Simulation summary

When orthorhombic Sr₂Si is calculated with r2SCAN, the ΔHf is -0.46 eV per atom. When it is measured, the formation enthalpy is -119.1 kJ/mol (powder, 298 K, Knudsen effusion mass spectrometry and weight loss).